How well do first-principles methods describe CsSmS2 (R-3m)?

Lattice constant a
- lab: 4.161 Å
- calculated, DFT-PBEsol: 4.155 Å

Lattice constant c
- lab: 24.072 Å
- calculated, DFT-PBEsol: 23.62 Å